YSiBO5 (space group P31); r2SCAN meta-GGA; stiffness coefficient c15: -2.5 GPa
MAX-phase Ti2GaN, N 1s photoelectron line, reference: TiN, in space group 225; r2SCAN meta-GGA; core-electron binding energy (CEBE) measured from the Fermi level: 397.48 eV; BE shift: 0.31 eV; initial-state component of the XPS chemical shift: 0.18 eV; final-state contribution to the CLS: 0.13 eV
B2 ScAg (space group Pm-3m); r2SCAN meta-GGA; vib. free energy (50 K): 22 meV per atom; vib. free energy (100 K): 16 meV per atom; vib. free energy (200 K): -11 meV per atom; vib. free energy (298 K): -48 meV per atom; vib. free energy (600 K): -208 meV per atom; vib. free energy (1000 K): -479 meV per atom
half-Heusler HfCoSb (space group F-43m), temperature: 600 K; r2SCAN meta-GGA; lattice contribution to the thermal conductivity: 10 W/mK; lattice thermal conductivity κ_pure of isotopically pure material: 11 W/mK; lattice thermal conductivity at a grain size of 100 nm: 7.4 W/mK; lattice thermal diffusivity α_L: 4.7 mm²/s; volumetric heat capacity at constant volume: 2.23 MJ/(m³ K); anharmonic phonon line width in % of frequency (heat-capacity-weighted average): 1.1
AgCuIn2Te4 (space group I-4), conduction-band electrons; r2SCAN + SOC (remark: The undoped crystal's own electrons and holes change the coefficient by 10 μV/K or more up to 10¹⁸ per cm³ at 600 K and up to 10¹⁸ at 900 K, and the second set's often at heavier doping and lower temperature too. Those values hang on the gap, and on giving electrons and holes the same relaxation time. r2SCAN usually makes a gap too narrow. HSE06 gives these bands a gap of 0.75 eV); thermopower at 900 K for a doping level of 1e+18 cm⁻³: -157 μV/K; thermopower at 900 K for a doping level of 1e+19 cm⁻³: -164 μV/K; thermopower at 900 K for a doping level of 1e+20 cm⁻³: -127 μV/K
K2LiBO3 (space group C2), electrons; r2SCAN + SOC; thermopower at 600 K for a doping level of 1e+18 cm⁻³: -504 μV/K; thermopower at 600 K for a doping level of 1e+19 cm⁻³: -309 μV/K; thermopower at 600 K for a doping level of 1e+20 cm⁻³: -132 μV/K
Bi2Mg4O9 (space group P-3c1); r2SCAN meta-GGA; nearest-neighbour bond length d(Bi–O): 2.05 Å; nearest-neighbour bond length d(Mg–O): 2.06 Å
Y2CuAuAl6 (space group P4mm); PBEsol + SOC; highest phonon energy ħω_max: 49 meV
SrMoF5 (space group C2/c); r2SCAN+U; strontium phonon band centre: 146 cm⁻¹; molybdenum phonon band centre: 235 cm⁻¹; fluorine phonon band centre: 265 cm⁻¹
AuS (space group C2/m); HSE06 + SOC; intrinsic thermopower along the most conductive direction at 600 K: -274 μV/K; intrinsic thermopower along the most conductive direction at 900 K: -219 μV/K; Seebeck coefficient α without doping (second most conductive axis, T = 600 K): -520 μV/K; Seebeck coefficient α without doping (second most conductive axis, T = 900 K): -361 μV/K; thermopower S at 600 K (undoped, direction of third-highest electrical conductivity): 315 μV/K; thermopower S at 900 K (undoped, direction of third-highest electrical conductivity): 238 μV/K
Ta5B6 (space group Cmmm), temperature: 600 K; r2SCAN meta-GGA; median free path of the heat carriers: 50 nm; median velocity of the phonons responsible for heat conduction: 2.9 km/s; median lifetime of heat-carrying phonons: 20 ps
CoMn2SiO4 (space group Cm); r2SCAN+U and HSE06 (remark: signs depend on the cell's orientation); piezoelectric constant d11: 1.6 pC/N; piezoelectric constant d12: -3.9 pC/N; piezoelectric constant d13: 3.9 pC/N; piezoelectric constant d15: 7.7 pC/N; piezoelectric constant d24: 4.9 pC/N; piezoelectric constant d26: 1.6 pC/N
mullite-type Bi2Ga4O9; r2SCAN meta-GGA (remark: has imaginary modes; without LO-TO splitting); highest optical phonon frequency at Γ: 865 cm⁻¹ [observed: highest zone-centre phonon = 851 cm⁻¹ (powder, FTIR absorption peak)]
CaPdF6 (space group R-3m); r2SCAN meta-GGA (remark: has imaginary modes; without LO-TO splitting); highest optical phonon frequency at Γ: 610 cm⁻¹
YbAl2S4 (space group Cccm), temperature: 300 K; r2SCAN meta-GGA; lattice contribution to the thermal conductivity: 2.9 W/mK; lattice thermal conductivity κ_pure of isotopically pure material: 2.9 W/mK; lattice thermal conductivity at a grain size of 100 nm: 2.3 W/mK; lattice thermal diffusivity α_L: 1.8 mm²/s; volumetric heat capacity at constant volume: 1.66 MJ/(m³ K); anharmonic phonon line width in % of frequency (heat-capacity-weighted average): 2.3
AuAsS (space group Pca2_1), temperature: 600 K; r2SCAN+rVV10; 50% quantile of the κ_L-weighted phonon frequency distribution: 36 cm⁻¹; 90% quantile of the κ_L-weighted phonon frequency distribution: 82 cm⁻¹
Ga2SiS (space group I-42d), conduction-band electrons; r2SCAN + SOC; thermopower at 600 K for a doping level of 1e+18 cm⁻³: -636 μV/K; thermopower at 600 K for a doping level of 1e+19 cm⁻³: -439 μV/K; thermopower at 600 K for a doping level of 1e+20 cm⁻³: -250 μV/K; thermopower at 600 K for a doping level of 1e+21 cm⁻³: -104 μV/K
Ca3TeO6 (space group P21/c); r2SCAN meta-GGA; highest longitudinal-optic (LO) polar mode frequency: 747 cm⁻¹
BaMo2O2(P2O7)2 (space group P2_1/c); r2SCAN+U and HSE06; centre of the most intense infrared absorption band: 957 cm⁻¹; integrated IR intensity (strongest peak): 4395 km/mol; total integrated IR intensity: 21577 km/mol; highest longitudinal-optic (LO) polar mode frequency: 1301 cm⁻¹
C5H4Cl2Cu3N3 (space group P21/m), holes; HSE06 + SOC (remark: The holes are so heavy that they may hop rather than move in bands, which the calculation assumes); thermopower at 900 K for a doping level of 1e+18 cm⁻³: 796 μV/K; thermopower at 900 K for a doping level of 1e+19 cm⁻³: 598 μV/K; thermopower at 900 K for a doping level of 1e+20 cm⁻³: 399 μV/K; thermopower at 900 K for a doping level of 1e+21 cm⁻³: 194 μV/K
SiO2 (space group P2_1/c), hole carriers; r2SCAN + SOC; maximum power factor per unit relaxation time (PF/τ) at room temperature: 8.1 ×10¹⁰ W/(m K² s); maximum power factor per unit relaxation time (PF/τ) at 600 K: 18 ×10¹⁰ W/(m K² s); maximum power factor per unit relaxation time (PF/τ) at 900 K: 21 ×10¹⁰ W/(m K² s)
wurtzite GaSb, temperature: 600 K; r2SCAN+rVV10; 50% quantile of the κ_L-weighted phonon frequency distribution: 42 cm⁻¹; 90% quantile of the κ_L-weighted phonon frequency distribution: 91 cm⁻¹
Ca2CrN3 (space group P-1), at 600 K; r2SCAN meta-GGA; 50% quantile of the κ_L-weighted phonon frequency distribution: 90 cm⁻¹; 90% quantile of the κ_L-weighted phonon frequency distribution: 288 cm⁻¹
KLi2BO3 (space group Pnma); r2SCAN meta-GGA; nearest-neighbour bond length d(B–O): 1.38 Å; nearest-neighbour bond length d(Li–O): 1.86 Å; nearest-neighbour bond length d(K–O): 2.62 Å
SrVHO2 (space group P4/mmm); r2SCAN meta-GGA; strontium phonon band centre: 135 cm⁻¹; vanadium phonon band centre: 288 cm⁻¹; oxygen phonon band centre: 397 cm⁻¹; hydrogen phonon band centre: 1058 cm⁻¹
NaPr2IrO6 (space group P2_1/c); r2SCAN meta-GGA; sodium phonon band centre: 266 cm⁻¹; praseodymium phonon band centre: 129 cm⁻¹; iridium phonon band centre: 194 cm⁻¹; oxygen phonon band centre: 409 cm⁻¹
RhSi (space group Pnma); r2SCAN + SOC (remark: The undoped crystal's own electrons and holes change the coefficient by 10 μV/K or more up to 10²¹ per cm³ at 300 K, up to 10²¹ at 600 K and up to 10²¹ at 900 K, and the second set's often at heavier doping and lower temperature too. Those values, of which some even have their sign reversed, hang on the overlap, and on giving electrons and holes the same relaxation time. HSE06 gives these bands no gap); Seebeck coefficient S_c of the undoped material at room temperature: 19 μV/K; Seebeck coefficient S_c of the undoped material at 600 K: 29 μV/K; Seebeck coefficient S_c of the undoped material at 900 K: 33 μV/K
Na3RuH7 (space group P42/mnm); r2SCAN meta-GGA; centre of the most intense infrared absorption band: 1381 cm⁻¹; integrated IR intensity (strongest peak): 2899 km/mol; total integrated IR intensity: 7020 km/mol; highest longitudinal-optic (LO) polar mode frequency: 2083 cm⁻¹
elpasolite Cs2KScCl6, conduction-band electrons; r2SCAN + SOC; maximum power factor per unit relaxation time (PF/τ) at room temperature: 17 ×10¹⁰ W/(m K² s); maximum power factor per unit relaxation time (PF/τ) at 600 K: 17 ×10¹⁰ W/(m K² s); maximum power factor per unit relaxation time (PF/τ) at 900 K: 14 ×10¹⁰ W/(m K² s)
CaNb2O4 (space group Pbcm); r2SCAN meta-GGA; root-mean-square displacement of Ca along one axis at 0 K: 0.046 Å; root-mean-square displacement of Nb along one axis at 0 K: 0.028 Å; root-mean-square displacement of O along one axis at 0 K: 0.050 Å
rock-salt MnO, temperature: 300 K; r2SCAN+U; cubic-to-harmonic force ratio in percent at classical thermal displacements: 18; Γ_4ph as a percentage of Γ_total for heat-carrying phonons: 18; percentage of κ_lat carried by phonon coherences: 2
MnVO4 (space group Imma); r2SCAN+U; mean atomic volume: 11 Å³ per atom